{"formula": "monoclinic Ba8Ti3SiS16", "sg": "Pm", "xc": "DD-r2SCANH with spin-orbit coupling", "excess of the least direct gap over the band gap by DD-r2SCANH [eV]": 0.00}
{"formula": "tetragonal Ag2AlBSe4", "sg": "I-4", "xc": "r2SCAN", "electronic permittivity": 7.06}
{"formula": "cubic ScMg", "sg": "Fd-3m", "xc": "r2SCAN", "density [g/cm³]": 2.44, "energy above competing phases [meV/atom]": 132, "cohesive energy [eV/atom]": 2.78, "states at Fermi level [per eV per atom]": 0.98}
{"formula": "Zr4PdCd", "sg": "P4/mmm", "xc": "r2SCAN", "resistivity at 300 K [μΩ cm]": 63.2}
{"formula": "rhombohedral Zr3B2C2", "sg": "R-3m", "xc": "r2SCAN", "volume [Å³ per atom]": 11.9}
{"formula": "cubic YbAg", "sg": "Pm-3m", "experiment": "volume 24.89 Å³/atom (diffraction)", "xc": "r2SCAN", "volume [Å³ per atom]": 23.7}
{"formula": "tetragonal NaHgCl", "sg": "P4/nmm", "xc": "r2SCAN+rVV10", "volume [Å³ per atom]": 24.5}
{"formula": "orthorhombic zinc tin nitride", "sg": "Pmc2_1", "xc": "r2SCAN+rVV10", "density [g/cm³]": 6.61, "energy above competing phases [meV/atom]": -106, "cohesive energy [eV/atom]": 3.84}
{"formula": "tetragonal lithium sodium sulfate", "sg": "I-4", "xc": "HSE06", "theoretical least direct gap [eV]": 7.63}
{"formula": "tetragonal Ga4GeSiTe2", "sg": "P-42c", "xc": "the Wannier-Mott model (on r2SCAN's masses and permittivity)", "radius of the exciton by the Wannier-Mott model [Å]": 57.1, "binding energy of the exciton by the Wannier-Mott model [eV]": 0.010}
{"formula": "vacancy-ordered double perovskite cesium zirconium bromide", "sg": "Fm-3m", "experiment": "formation enthalpy -1665 kJ/mol (298 K)", "xc": "r2SCAN+rVV10", "formation energy [eV per atom]": -1.93}
{"formula": "tetragonal Ti3In4", "sg": "P4/mbm", "xc": "r2SCAN", "formation energy [eV per atom]": -0.13}